Calculated properties

TiVO4 (Pmn2_1), +1.5% (001) biaxial strain by DFT-PBEsol => distance from titanium to the furthest atom in its first coordination sphere 2.044 Å, relative change in the (001) interplanar spacing -1.864 %
Ta2NbVO10 (Amm2) by r²SCAN+D3(BJ) (remark: doubtful) => electron effective mass m* 1.46 m₀
ordered Ge1.5Si1.5N4 (R3) by PET-OMAD-S (machine-learned potential) => bulk modulus B_0 223 GPa
orthorhombic tridymite (SiO2) (C2221) by DFT-r2SCAN => calculated E_g 6.16 eV; vs measured: SiO2 (amorphous, fused silica): band gap 9.0 eV (298 K)
ordered In0.5Ga1.5O3 (Cm) by HSE06@PBE => calculated E_g 3.28 eV; vs measured: In0.5Ga1.5O3 (alloy): band gap 4.55 eV (film)
CaPd2P2 (I4/mmm) by DFT-r2SCAN => DOS within ~0.2 eV of E_F 0.350 states/eV per atom
ordered AlP0.2As0.8 (R3m) by DFT-PBEsol => ρ 3.450 g/cm^3, mean nearest-neighbour distance 2.430 Å, unit-cell parameter a 3.987 Å, unit-cell parameter c 48.83 Å, mean distance d_avg of the 4 nearest atoms from the Al site 2.442 Å
TaWMo2 (P2/m), +2% (001) biaxial strain by DFT-PBE => mean atomic volume 16.8 Å3/atom
MoSSe (P-6m2), +2% biaxial strain in the (0001) plane, other dimensions held by DFT (LDA) (remark: without LO-TO splitting) => top zone-centre optical mode 452 cm-1; vs measured: MoSSe (Janus 2H-type monolayer, P3m1): highest zone-centre phonon 441 cm⁻¹ (monolayer, 298 K, Raman)
Nb4C3Ge (P6_3/mmc) by PET-OMat-S (machine-learned potential) => bulk modulus B_0 234 GPa
Ca3AsCl3 (Pm-3m) by DFT-PBEsol => Poisson's ratio (Voigt–Reuss–Hill average) 0.230, isotropic aggregate V_P 5.336 km s⁻¹, S-wave velocity of the polycrystalline material 3.162 km s⁻¹, Debye temperature derived from elastic moduli 350.4 K
ordered AlSe0.5S0.5 (P-6m2) by DFT (LDA) => harmonic mean of the directional hole effective masses 0.478 m₀
Mg4CBr4 (I4/mmm), under 6 GPa by DFT-r2SCAN => mean atomic volume 18.2 Å3/atom
ordered FeCo2In0.5Al0.5 (R-3m), +3.6% equibiaxial strain in (0001), other strain components zero by DFT (LDA) => maximum spin magnetic moment on a single atom 2.921 μ_B
SnSi3 (P3m1) by GFN1-xTB (tight binding) (remark: without LO-TO splitting) => top zone-centre optical mode 448 cm-1
Zn4Se3Te (Cm), +1% uniaxial strain along [010] by DFT (LDA) => elastic strain energy 0.582 meV per atom, axial stress under uniaxial loading (tensile positive) 0.805 GPa
wurtzite BP (P63mc) by DFT (LDA) => lowest q = 0 optical phonon frequency ν_opt (minus sign if imaginary) 213.4 cm-1
MnVNP (Cc), -1.6% biaxial strain in the (001) plane by DFT-PBEsol => unit-cell parameter a 6.397 Å, b 9.955 Å, unit-cell parameter c 5.331 Å, ρ 5.904 g/cm^3, mean nearest-neighbour distance 1.987 Å, minimum first-shell coordination distance d_min of V 1.983 Å
K3CO3F (R-3c) by DFT (LDA) => calculated E_g 3.53 eV
half-Heusler HfNiSi, under 16 GPa by DFT-PBE (remark: doubtful) => low-frequency dielectric constant 23.2
GeS2 (P3_221) by PBE+D3(BJ) => electron effective mass m* 0.52 m₀
Ba2YNbO6 (Fm-3m), +0.5% biaxial strain in the (111) plane by HSE06@PBE => calculated min. direct gap 4.771 eV; vs measured: unstrained Ba2YNbO6 (Fm-3m): band gap 3.8 eV (powder, diffuse reflectance)
NaAgH2O2 (Pma2) by DFT-PBEsol => unit-cell parameter a 6.239 Å, b 6.666 Å, unit-cell parameter c 2.936 Å, ρ 4.485 g/cm^3, mean nearest-neighbour distance 1.404 Å
WO3 (P-42_1m), -1.2% (001) biaxial strain by BLYP (remark: doubtful) => electron effective mass m* 0.29 m₀; vs measured: unstrained WO3 (P21/c): electron mass 0.9 m_e (298 K, approximate value)